Calculated properties

Within r²SCAN, V8PtSi7As8 in P-4m2 (remark: the magnetic order is undecided) is found to have a magnetic moment of 0.1 μB per atom.

Within r²SCAN, the Ba4SrAs4(001) surface in Cmce (remark: on (001), N next to Ba and Sr, H to As, Ba and Sr) is found to have a barrier to splitting adsorbed NH3 in r2SCAN of 0.66 eV and a transition-state energy for splitting NH3 in r2SCAN of -0.01 eV.

scheelite-type ScVO4 in I41/a was studied in G₀W₀@r²SCAN, where its least direct gap by G0W0 from r2SCAN equals 4.11 eV and its excess of the least direct gap over the band gap by G0W0 from r2SCAN equals 0.00 eV. Experimentally, ScVO4 (I41/amd) has an optical gap of 3.49 eV (77 K, lowest band of the luminescence excitation spectrum).

LaPd2 in I4/mmm was studied in r²SCAN, where its formation energy equals -0.8 eV per atom.